Simulation summary

[PBEsol] TaPt2Se3Te3(010) surface (space group Cm), film thickness 3.8 Å: calculated band-gap energy = 0.0 eV
[HSE06] LaLu3W6O24 (space group P1): calculated band-gap energy = 5.1 eV
[HSE03] C (space group Fd-3m): calculated maximum gap around the Fermi energy = 5.061 eV, calculated electronic gap between occupied and empty levels = 5.061 eV [experiment: band gap 5.5 eV (diamond)]
[PBEsol] NbMoAl6(010) surface (space group C2/m), film thickness 3.9 Å: vacuum work function = 4.3 eV
[r2SCAN] CsRb3Li4Si2O8 (space group P1): mixing enthalpy with respect to P-1 Rb2Li2SiO4 and P-1 Cs2Li2SiO4 = -0.700 meV/atom
[PET-OMAD-S (machine-learned potential)] YScRhPt (space group P4mm): Hill shear modulus = 38.97 GPa, isotropic Young's modulus in the Voigt–Reuss–Hill (VRH) scheme = 105.8 GPa, elastic modulus C11 = 160.5 GPa, elastic modulus C12 = 100.4 GPa, elastic modulus C13 = 105.0 GPa, elastic modulus C33 = 177.6 GPa
[r2SCAN] In2VO5 (space group Cmcm): largest local magnetic moment (spin contribution) = 0.845 μB
[BEEF-vdW] TaSn2SSe5 (space group Cm), isolated sheet, thickness of 2 layers: calculated band-gap energy = 0.0 eV
[r²SCAN+SOC] SrTl3(111) surface (space group Pm-3m), film thickness 16.9 Å: γ_surf = 0.4 J/m²
[r2SCAN] TiRh2(010) surface (space group Cmmm), film thickness 11.8 Å: γ_surf = 2.6 J/m²
[r²SCAN+SOC] VRh3 (space group P63/mmc): DOS within ~0.4 eV of EF = 0.715 states/eV per atom
[PBEsol] BaCuGe3 (space group I4mm), strontium incorporated on the barium sublattice (Sr_{Ba}), 1 in every 5 substituted: substitution energy E_sub = 0.2 eV
[HSE06] NpAu2Si2 (space group I4/mmm): DOS within ~0.2 eV of EF = 0.583 states/eV per atom, spin polarisation near the Fermi level = 70.44 %, largest local magnetic moment (spin contribution) = 3.705 μB
[r2SCAN] NbNiSi2(100) surface (space group P4/nmm), film thickness 3.5 Å (remark: doubtful): DOS within ~0.2 eV of EF = 0.552 states/eV per atom
[PBEsol] Co5InRhNi (space group Pm): average volume per atom = 12 Å3/atom
[HSE06] InGaAl3P5 (space group P1), germanium incorporated on the aluminum sublattice (Ge_{Al}) (site 2 of 3), 1 in every 12 substituted (remark: doubtful: it includes the strain energy of another functional's geometry): substitution energy E_sub = 2.5 eV
[HSEsol] Ta5Nb3N6 (space group C2/m): calculated band-gap energy = 0.0 eV
[PBEsol] Nb2Mo5W (space group Immm): DOS within ~0.4 eV of EF = 0.510 states/eV per atom, Hill shear modulus = 114.6 GPa, isotropic Young's modulus in the Voigt–Reuss–Hill (VRH) scheme = 299.8 GPa, frequency of the highest optical mode at Γ in the computed cell = 273.0 cm-1, mixing enthalpy with respect to Immm NbMo3 and Immm NbW3 = 4.565 meV/atom, Poisson's ratio νH in the Hill approximation = 0.308
[HSE06] MgScAu2 (space group P63/mmc): DOS within ~0.2 eV of EF = 0.509 states/eV per atom
[MACE-MPA-0 (machine-learned potential)] Co3Pt3Ni (space group R3m): average volume per atom = 13 Å3/atom
[PBEsol] chalcopyrite ZnSnP2 (space group I-42d), Si substituting for P, 1 in 16 (remark: doubtful): net spin magnetic moment per cell = 0.162 μB, largest local magnetic moment (spin contribution) = 0.034 μB
[r2SCAN] KBiS2 (potassium bismuth disulfide) (space group P-3m1), (11-20)-oriented surface, film thickness 8.1 Å: ionization potential = 4.7 eV
[LDA] AgCu2GaS4 (space group Pmn21), (110) surface, 9.7 Å film (remark: doubtful: it includes the strain energy of another functional's geometry): γ_surf = 0.6 J/m²
[LDA] AsS (arsenic(II) sulfide) (space group C2/m), bromine incorporated on the sulfur sublattice (Br_{S}), 1 in every 24 substituted (remark: doubtful: it includes the strain energy of another functional's geometry): substitution energy E_sub = 0.4 eV
[OFR2] La2Y3LuO9 (space group P3m1), neutral vacant lanthanum site (Va_{La}) (site 1 of 2), 45 atoms per supercell: calculated maximum gap around the Fermi energy = 3.875 eV, calculated electronic gap between occupied and empty levels = 0.000 eV
[HSE06] Rh8Pd (space group I4/mmm), (110) surface, 11.4 Å film: vacuum work function = 5.2 eV
[r²SCAN+SOC] Ba5Al6 (space group P-6m2): DOS within ~0.4 eV of EF = 0.638 states/eV per atom
[SCAN+rVV10] CsLiCdO2 (space group P-1), (010) surface, 5.6 Å film (remark: doubtful: it includes the strain energy of another functional's geometry): γ_surf = 0.7 J/m²
[HSE06] BaBi2O6(11-20) surface (space group P-31m), film thickness 11.2 Å: γ_surf = 0.9 J/m²
[HSE06] Hf4BiAsP2(11-20) surface (space group P-6m2), film thickness 3.7 Å: DOS within ~0.2 eV of EF = 0.376 states/eV per atom
[rVV10] SnGeSb4Te8 (space group Pm): mean interlayer d-spacing = 14.09 Å
[B1WC] BaLaF5 (space group C2/c), yttrium incorporated on the barium sublattice (Y_{Ba}), 1 in every 6 substituted: calculated maximum gap around the Fermi energy = 7.786 eV, net spin magnetic moment per cell = 1 μB, largest local magnetic moment (spin contribution) = 0.137 μB